| Compound | Symmetry | Case | Theory | Result | experiment |
|---|---|---|---|---|---|
| Be$_3$Co$_2$ | Cmcm, No. 63 | - | r²SCAN | total magnetic moment per atom 0.0 μB per atom | - |
| columbite CaNb$_2$O$_6$ | - | - | AMSET without the carriers' screening of phonons (r2SCAN's bands fitted to HSE06's, with spin-orbit coupling) | polar optical phonon (POP) fraction of intrinsic electron scattering at 900 K 96 %; n-type power factor anisotropy at 900 K (AMSET, best-axis peak over worst-axis value at the same doping) 21.5; (S²σ)_max along the best-performing axis (n-type, T = 900 K, AMSET) 2.5 μW/(cm K²); n-type electrical conductivity from AMSET at a carrier density of 10¹⁹ cm⁻³ and T = 900 K 0.00 S/cm; electron mobility at n = 10¹⁹ cm⁻³ and 900 K (AMSET) 0.0 cm2/V·s | - |
| AsSc$_3$Se$_2$ | Immm, No. 71 | - | r²SCAN | r2SCAN square-wire resistivity ρ (w = 8 nm, T = 300 K, any SOC correction included) 29.4 uOhm cm; Drude relaxation time at room temperature (r2SCAN, with any spin-orbit correction) 9.3 fs; ρ$_{ph}$(77 K) from Ziman's formula (r2SCAN, with any SOC correction) 3.24 uOhm cm; plasma frequency (r2SCAN, with any SOC correction) 4.67 eV; relative increase in electron-phonon resistivity with temperature at room temperature in r²SCAN (spin-orbit correction included, if any) 0.369 % per K; resistivity anisotropy ρ$_{max}$/ρ$_{min}$ (r2SCAN, with any spin-orbit correction) 1.55 | - |
| Ba$_3$GeO$_4$ | Pmn2$_1$, No. 31 | - | r²SCAN | total magnetic moment per atom 0.0 μB per atom | - |
| In$_2$O$_4$Sr | Pnma, No. 62 | gap: G0W0, wavelength: 589, thickness: 500 | r2SCAN with independent particles and G0W0's gap, at long wavelengths | static refractive index in the independent-particle approximation 1.942; static birefringence Δn (IPA) 0.031 | - |
| KSbB2O6 | Cc | gap: HSE06, wavelength: 589, thickness: 500 | r²SCAN | calculated Kane energy E$_P$ of the lowest direct interband transition 0.00 eV | - |
| Al$_3$MnTa$_2$ | R$\bar{3}$m, No. 166 | (10$\bar{1}$1) slab | r²SCAN | surface energy γ 2.1 J m⁻² | - |
| CHf$_2$Pb MAX phase | - | - | r²SCAN | plasma energy ħω_p (r2SCAN) 5.37 eV; ρ(300 K) for 8 nm × 8 nm wire from r2SCAN 21.1 uOhm cm; Ziman resistivity ρ$_e$-ph at T = 77 K (r²SCAN) 2.95 uOhm cm; Drude relaxation time at room temperature (r2SCAN) 10.2 fs; phonon-limited temperature coefficient of resistivity α (r2SCAN, 300 K) 0.372 % per K; maximum-to-minimum directional resistivity ratio from the r²SCAN functional 4.20 | - |
| GeNi$_4$Zn$_3$ | I4/mmm, No. 139 | (116) slab, nonmagnetic calculation | r²SCAN | WF 4.6 eV | - |
| Ba$_2$O$_8$Sn$_3$ | C2/m, No. 12 | - | r²SCAN | r2SCAN phonon thermal conductivity in the a direction at room temperature from Boltzmann transport theory 5.23 W m⁻¹ K⁻¹; lattice contribution to the thermal conductivity along b at room temperature (Boltzmann transport, r2SCAN meta-GGA) 6.49 W m⁻¹ K⁻¹; c-axis κ$_{lat}$ at room temperature from first-principles Boltzmann transport (r²SCAN) 8.00 W m⁻¹ K⁻¹; thermal-conductivity-weighted median phonon mean free path at room temperature from r2SCAN BTE calculations 61.9 nm; average LTC at room temperature excluding isotope scattering, from r2SCAN Boltzmann transport calculations 6.62 W m⁻¹ K⁻¹; four-phonon scattering fraction for heat-carrying modes at room temperature from the Boltzmann transport equation with r2SCAN 3.6 % | - |
| ClO$_{12}$Sr$_5$V$_3$ | P6$_3$/m, No. 176 | - | r²SCAN | total magnetic moment per atom 0.0 μB per atom | - |
| Ca$_3$CdO$_4$ | Cmmm, No. 65 | - | r2SCANh | static relative permittivity 14 | - |
| O$_8$Sn$_3$Ti | Cmmm, No. 65 | - | r²SCAN | r2SCAN phonon thermal conductivity in the a direction at room temperature from Boltzmann transport theory 18.81 W m⁻¹ K⁻¹; lattice contribution to the thermal conductivity along b at room temperature (Boltzmann transport, r2SCAN meta-GGA) 21.85 W m⁻¹ K⁻¹; c-axis κ$_{lat}$ at room temperature from first-principles Boltzmann transport (r²SCAN) 28.08 W m⁻¹ K⁻¹; thermal-conductivity-weighted median phonon mean free path at room temperature from r2SCAN BTE calculations 57.3 nm; average LTC at room temperature excluding isotope scattering, from r2SCAN Boltzmann transport calculations 23.55 W m⁻¹ K⁻¹; four-phonon scattering fraction for heat-carrying modes at room temperature from the Boltzmann transport equation with r2SCAN 4.1 % | - |
| AlSc$_3$ | P6$_3$/mmc, No. 194 | - | vdW-DF-cx | mean atomic volume 21 A^3/atom | - |
| Au$_2$GeO$_3$ | Cmc2$_1$, No. 36 | - | HSE06 | calculated direct gap E$_g$^dir 0.61 eV; calculated band-gap energy (incl. SOC) 0.57 eV | - |
| BeCd$_4$Se$_5$ | I$\bar{4}$, No. 82 | - | HSE06 | calculated bandgap energy 1.9 eV | - |
| O$_5$PaSb | C2/c, No. 15 | - | HSE06 | mean atomic volume 14 A^3/atom | - |
| FePd8 | I4/mmm | (411) surface | r²SCAN | surface energy γ 1.7 J m⁻² | - |
| Al$_2$HfZn | Cmcm, No. 63 | (112) slab | r²SCAN | surface energy γ 1.4 J m⁻² | - |
| Cu$_2$FeO$_4$ | Imma, No. 74 | - | r2SCAN+U | mean atomic volume 10 A^3/atom | - |
| CuS$_8$Sn$_4$ | F$\bar{4}$3m, No. 216 | - | r²SCAN | calculated density 4.56 g/cc; formation energy ΔE$_{cp}$ relative to the most competing phases 22 meV atom⁻¹; crystal binding energy relative to isolated atoms 3.58 eV/atom; N(E$_F$) 0.23 per eV per atom | - |
| N$_3$VZn$_2$ | Cmc2$_1$, No. 36 | - | r2SCAN+rVV10 | calculated bandgap energy 1.4 eV | N3VZn2 (alloy, P63mc): band gap 2.15 eV (film, optical transmittance edge) |
| Bi$_2$SnSr$_2$ | Immm, No. 71 | wavelength: 1550, thickness: 10 | PBEsol | smallest principal plasma frequency ħω_p 1.98 eV; ratio of the second-largest to the largest principal plasma energy 0.68; reflectivity at 1550 nm 50 %; negative of the ratio of the real to the imaginary part of the permittivity at 1550 nm 0.10; L* colour parameter 79; CIE a* -1 | - |
| MgMnTe$_2$ | I$\bar{4}$2d, No. 122 | - | PBEsol+U, on the structure from r2SCAN | ion-clamped dielectric constant 6.12 | - |